DFT results

Compound, Space group, System, Functional, Remark, Result, measured
hexagonal Cu3 Sn1, P63/mmc, "As substituting for Cu, 1/18 substitution", r2SCAN meta-GGA, -, lattice constant a 5.636 Å; lattice constant c 4.228 Å; mean distance from the doped site to its 12 nearest neighbours 2.805 Å; change in volume per atom 3.654 %, -
pyrochlore-type Sc2Si2O7, -, -, r2SCAN meta-GGA, -, lattice constant a 9.301 Å; density 4.261 g/cm³; mean distance to the nearest neighbour 1.845 Å; mean distance from Si to its 6 nearest neighbours 1.781 Å, "a = 9.287 Å (powder, X-ray diffraction), density 4.28 g/cm³ (pyrochlore)"
In2Ga5As2Sb5, Imm2, "Te substituting for As, 1 in 4", r2SCAN meta-GGA, -, lattice constant a 4.391 Å; lattice constant b 30.59 Å; lattice constant c 6.160 Å; mean distance from the doped site to its 4 nearest neighbours 2.815 Å; change in volume per atom 2.890 %, -
rhombohedral C1 Cr1 N1 Zr1, R3m, -, r2SCAN meta-GGA, not the ground state, lattice constant a 3.190 Å; lattice constant c 14.85 Å, -
CaNiO3, R-3c, -, r2SCAN meta-GGA, -, lattice constant a 5.300 Å; lattice constant c 12.38 Å, -
monoclinic Ag11 Sr3, C2/m, "Y substituting for Sr (16-fold site), 1/6 substitution", DFT (PBEsol), -, lattice constant a 14.41 Å; lattice constant b 9.674 Å; lattice constant c 4.568 Å; mean distance from the doped site to its 16 nearest neighbours 3.328 Å; change in volume per atom -1.476 %, -
tetragonal La2 O1, P4/mmm, "C substituting for O, 1/8 substitution", r2SCAN meta-GGA, -, lattice constant a 3.727 Å; lattice constant c 5.090 Å; mean distance from the doped site to its 6 nearest neighbours 2.620 Å; change in volume per atom 2.077 %, -
tetragonal Ru1 Ta2 W2, I4/mmm, "Fe substituting for Ru, 1/5 substitution", r2SCAN meta-GGA, -, lattice constant a 3.181 Å; lattice constant c 15.97 Å; mean distance from the doped site to its 8 nearest neighbours 2.719 Å; change in volume per atom -0.374 %, -
PbCd3Se3Te, Pmm2, "I substituting for Te, 1 in 4", r2SCAN meta-GGA, -, lattice constant a 4.526 Å; lattice constant b 9.178 Å; lattice constant c 6.469 Å; mean distance from the doped site to its 4 nearest neighbours 3.098 Å; change in volume per atom 1.804 %, -
rhombohedral Ca2 Mg9 Sr1, R-3m, -, r2SCAN meta-GGA, -, lattice constant a 6.252 Å; lattice constant c 29.83 Å, -
Nb2MoSe2Te4, P3m1, -, r2SCAN+rVV10, -, lattice constant a 3.539 Å; lattice constant c 21.32 Å, -
monoclinic As2 Cs2 Ga2 O1, C2/m, -, HSE06 hybrid DFT, -, lattice constant a 12.31 Å; lattice constant b 4.123 Å; lattice constant c 8.597 Å; density 5.024 g/cm³; mean distance to the nearest neighbour 2.453 Å; β of the conventional cell 120.1 °, -
orthorhombic Ag1 Ba1 S1 Se2 Y1, Cmcm, -, HSE06 hybrid DFT, -, lattice constant a 4.238 Å; lattice constant b 14.05 Å; lattice constant c 10.48 Å; density 5.577 g/cm³; mean distance to the nearest neighbour 2.717 Å; mean distance from Y to its 6 nearest neighbours 2.881 Å, -
SmBi2O4Cl, P4/mmm, -, DFT (PBEsol), -, lattice constant a 3.872 Å; lattice constant c 8.909 Å, "a = 3.887, c = 8.95 Å"
tetragonal Nb1 Pd1 Zr2, P4/mmm, -, r2SCAN meta-GGA, -, lattice constant a 3.371 Å; lattice constant c 6.804 Å, -
InGaAl2Sb4, P-42m, "Ge substituting for In, 1 in 6", r2SCAN meta-GGA, -, lattice constant a 7.814 Å; lattice constant c 3.183 Å; mean distance from the doped site to its 6 nearest neighbours 2.917 Å; change in volume per atom -0.541 %, -
CoNi2Pd4Sb, P4/mmm, -, r2SCAN meta-GGA, -, lattice constant a 3.895 Å; lattice constant c 7.463 Å; density 10.62 g/cm³; mean distance to the nearest neighbour 2.662 Å; mean distance from Ni to its 12 nearest neighbours 2.717 Å; mean distance from Pd to its 12 nearest neighbours 2.717 Å, -
tetragonal Ag1 Cu1 Hg1 Se4 Si1, I-4, "Ga substituting for Hg, 1/4 substitution", r2SCAN meta-GGA, -, lattice constant a 5.872 Å; lattice constant c 11.12 Å; mean distance from the doped site to its 4 nearest neighbours 2.628 Å; change in volume per atom -0.471 %, -
Pd1 Se6 W1 Zr1, -, 2D sheet, r2SCAN meta-GGA, -, lattice constant a 3.418 Å; lattice constant b 19.16 Å; height between the outermost atoms 3.897 Å, -
monoclinic F8 In1 Pd2, C2/m, "O substituting for F (site 3 of 3), 1/24 substitution", r2SCAN meta-GGA, -, lattice constant a 9.125 Å; lattice constant b 6.804 Å; lattice constant c 4.888 Å; mean distance from the doped site to its 2 nearest neighbours 1.962 Å; change in volume per atom 0.478 %, -
tetragonal As4 Ga2 Mg1 Sn1, I-42m, -, HSE06 hybrid DFT, -, lattice constant a 5.846 Å; lattice constant c 11.76 Å; density 4.810 g/cm³; mean distance to the nearest neighbour 2.511 Å; mean distance from Ga to its 4 nearest neighbours 2.484 Å, -
cubic Mo1 Nb2 Ti1, Fm-3m, -, r2SCAN meta-GGA, -, lattice constant a 6.467 Å, -
NbOBrI2, C2, -, r2SCAN+D3(BJ), -, lattice constant a 14.47 Å; lattice constant b 3.907 Å; lattice constant c 12.21 Å; β of the conventional cell 119.0 °, -
monoclinic ordered GaP0.125As0.875, P2, -, r2SCAN meta-GGA, -, lattice constant a 7.974 Å; lattice constant b 5.639 Å; lattice constant c 8.915 Å, -
orthorhombic Ba3 Cu2 Fe2 O5 Se2, Fmmm, "Mg substituting for Cu, 1/4 substitution", r2SCAN meta-GGA, not the ground state, lattice constant a 5.756 Å; lattice constant b 5.729 Å; lattice constant c 29.22 Å; mean distance from the doped site to its 4 nearest neighbours 2.544 Å; change in volume per atom 3.231 %, -
orthorhombic Ge6 Mo1 Zr2, C222, -, r2SCAN meta-GGA, -, lattice constant a 5.028 Å; lattice constant b 8.812 Å; lattice constant c 6.902 Å; density 7.756 g/cm³; mean distance to the nearest neighbour 2.679 Å; shortest distance between two atoms 2.660 Å, -
hexagonal Au1 C2 Cr4 Ge1, P-6m2, "Co substituting for Cr (site 2 of 2), 1/16 substitution", r2SCAN meta-GGA, "doubtful: the cells may be in different spin or electronic states, so their differences needn't come from the stated change", lattice constant a 2.976 Å; lattice constant c 12.68 Å; mean distance from the doped site to its 3 nearest neighbours 1.982 Å; change in volume per atom 7.329 %, -
tetragonal Al2 Mg1 O4, I41/amd, "Pd substituting for Mg, 1/4 substitution", r2SCAN meta-GGA, -, lattice constant a 5.787 Å; lattice constant c 8.067 Å; mean distance from the doped site to its 4 nearest neighbours 2.063 Å; change in volume per atom 2.496 %, -
rhombohedral Ca3 La2, R-3m, -, r2SCAN meta-GGA, -, lattice constant a 3.842 Å; lattice constant c 48.00 Å, -
tetragonal Co1 Ti4, I4/m, "Ir substituting for Co, 1/5 substitution", r2SCAN meta-GGA, -, lattice constant a 7.101 Å; lattice constant c 3.065 Å; mean distance from the doped site to its 8 nearest neighbours 2.642 Å; change in volume per atom 1.043 %, -
hexagonal Ca1 Sn1 Zn1, P63mc, "In substituting for Sn, 1/8 substitution", r2SCAN meta-GGA, -, lattice constant a 4.642 Å; lattice constant c 7.605 Å; mean distance from the doped site to its 10 nearest neighbours 3.085 Å; change in volume per atom 0.287 %, -
monoclinic Al3 As5 In4 P2, Cm, "Ge substituting for P (next to 4 In), 1/6 substitution", r2SCAN meta-GGA, -, lattice constant a 7.176 Å; lattice constant b 4.142 Å; lattice constant c 24.00 Å; mean distance from the doped site to its 4 nearest neighbours 2.580 Å; change in volume per atom 0.493 %, -